Computed values

Crystal & Space group & Case & Functional & Remark & Result & experiment \\
\hline
ZnIn2SnAs4 & I-42m & - & r²SCANh & - & calculated widest DOS gap near the Fermi level E_F 0.670 eV; calculated highest occupied to lowest unoccupied eigenvalue gap 0.670 eV & - \\
vacancy-ordered double perovskite cesium tellurium bromide & Fm-3m & - & DSH & - & calculated widest DOS gap near the Fermi level E_F 3.702 eV; calculated highest occupied to lowest unoccupied eigenvalue gap 3.702 eV & optical gap = 2.2 eV (optical) \\
Cs2CdS2 & Ibam & - & HSE12 & - & calculated widest DOS gap near the Fermi level E_F 3.604 eV; calculated highest occupied to lowest unoccupied eigenvalue gap 3.604 eV & - \\
GeSiN2O & Cc & Ga substituting for Si, 16.7% Ga & PBE0 & - & calculated widest DOS gap near the Fermi level E_F 4.632 eV; calculated highest occupied to lowest unoccupied eigenvalue gap 0.000 eV; total spin moment m_s of the cell 1 Bohr magnetons; maximum local spin moment 0.219 Bohr magnetons & - \\
Hg2As3Br & C2/c & point defect Al_Hg, substituted fraction x = 1/12 & r²SCAN+D3(BJ) & - & calculated widest DOS gap near the Fermi level E_F 1.103 eV; calculated highest occupied to lowest unoccupied eigenvalue gap 0.000 eV & - \\
RbSbS2 & P-1 & As substituting for S (site 3 of 4), 1 in 16 & HSE06 & - & calculated widest DOS gap near the Fermi level E_F 1.309 eV; calculated highest occupied to lowest unoccupied eigenvalue gap 1.215 eV; total spin moment m_s of the cell 1 Bohr magnetons; maximum local spin moment 0.477 Bohr magnetons & - \\
Ga5Al2N7 & Imm2 & O substituting for N (site 2 of 4), 7.14% O & r2SCAN & - & calculated widest DOS gap near the Fermi level E_F 2.106 eV; calculated highest occupied to lowest unoccupied eigenvalue gap 0.000 eV & - \\
Na3Ca3AlP4 & P63mc & - & LDA & - & calculated widest DOS gap near the Fermi level E_F 1.039 eV; calculated highest occupied to lowest unoccupied eigenvalue gap 1.039 eV & - \\
stannite Cu2HgSiTe4 & I-42m & point defect Au_Cu, substituted fraction x = 1/8 & PBE0-1/3+SOC & - & calculated widest DOS gap near the Fermi level E_F 1.698 eV; calculated highest occupied to lowest unoccupied eigenvalue gap 1.698 eV & - \\
ordered HfS0.8Se1.2 & P-1 & point defect Cl_S (site 2 of 2), substituted fraction x = 1/8 & HSE06+D3(BJ) & - & calculated widest DOS gap near the Fermi level E_F 1.305 eV; calculated highest occupied to lowest unoccupied eigenvalue gap 0.000 eV & undoped HfS0.8Se1.2 (alloy, CdI2-type layered hexagonal, P-3m1): band gap = 1.54 eV (300 K, optical absorption) \\
Ba2ZnO3 & C2/c & point defect Sc_Ba (site 2 of 2), substituted fraction x = 1/8 & HSE06 & - & calculated widest DOS gap near the Fermi level E_F 4.034 eV; calculated highest occupied to lowest unoccupied eigenvalue gap 0.000 eV & - \\
lithium hexahydridoplatinate(IV) (Li2PtH6) & Fm-3m & point defect Bi_Pt, substituted fraction x = 1/8 & LDA & - & calculated widest DOS gap near the Fermi level E_F 0.756 eV; calculated highest occupied to lowest unoccupied eigenvalue gap 0.000 eV & - \\
Fr2PtCl6 & Fm-3m & Br substituting for Cl, 1 in 24 & HSE06 & - & calculated widest DOS gap near the Fermi level E_F 3.218 eV; calculated highest occupied to lowest unoccupied eigenvalue gap 3.218 eV & - \\
Ga7AlSe6S2 & P3m1 & - & PBEsol+D3 & - & calculated widest DOS gap near the Fermi level E_F 1.031 eV; calculated highest occupied to lowest unoccupied eigenvalue gap 1.031 eV & - \\
Cu2HfBr6 & R-3 & point defect v_Cu⁰, supercell of 36 atoms & HSE06+D3(BJ) & - & calculated widest DOS gap near the Fermi level E_F 3.014 eV; calculated highest occupied to lowest unoccupied eigenvalue gap 0.000 eV & - \\
Na2Ge3P3 & P-1 & point defect Ca_Na (12-fold site), substituted fraction x = 1/8 & SCAN & - & calculated widest DOS gap near the Fermi level E_F 1.183 eV; calculated highest occupied to lowest unoccupied eigenvalue gap 0.000 eV & - \\
M-type LuTaO4 & C2/c & Al substituting for Ta, 1 in 4 & PBEsol & - & calculated widest DOS gap near the Fermi level E_F 3.830 eV; calculated highest occupied to lowest unoccupied eigenvalue gap 0.000 eV & - \\
Ga4Al3As7 & Imm2 & - & HSE06 & - & calculated widest DOS gap near the Fermi level E_F 1.869 eV; calculated highest occupied to lowest unoccupied eigenvalue gap 1.869 eV & - \\
Ti3Ni4As4 & I-42m & - & DD-RSH-CAM & - & calculated widest DOS gap near the Fermi level E_F 0.773 eV; calculated highest occupied to lowest unoccupied eigenvalue gap 0.773 eV & - \\
CuInSi2O6 & R3 & point defect Ag_Cu, substituted fraction x = 1/4 & WC & - & calculated widest DOS gap near the Fermi level E_F 1.181 eV; calculated highest occupied to lowest unoccupied eigenvalue gap 0.204 eV & - \\
BeGeAs2 & I-42d & - & HSE06 & - & calculated widest DOS gap near the Fermi level E_F 1.329 eV; calculated highest occupied to lowest unoccupied eigenvalue gap 1.329 eV & - \\
cinnabar-type mercuric oxide & - & point defect P_O, substituted fraction x = 1/12 & HSE06+D3(BJ) & - & calculated widest DOS gap near the Fermi level E_F 1.150 eV; calculated highest occupied to lowest unoccupied eigenvalue gap 1.150 eV; total spin moment m_s of the cell 1 Bohr magnetons; maximum local spin moment 0.292 Bohr magnetons & undoped HgO (Pnma): band gap = 2.19 eV (powder, photoconductivity) \\
ilmenite zinc metastannate & - & point defect Co_Zn, dopant: Co, 7.14% & r2SCAN & doubtful & calculated widest DOS gap near the Fermi level E_F 0.876 eV & undoped ZnSnO3 (R-3): optical gap = 3.7 eV (at an unstated temperature, by optical absorption) \\
alpha-cristobalite germanium dioxide & - & point defect Ni_Ge, substituted fraction x = 1/8 & r²SCAN+rVV10 & doubtful & calculated widest DOS gap near the Fermi level E_F 1.461 eV & undoped GeO2 (rutile, P42/mnm): band gap = 4.68 eV (10 K, optical absorption) \\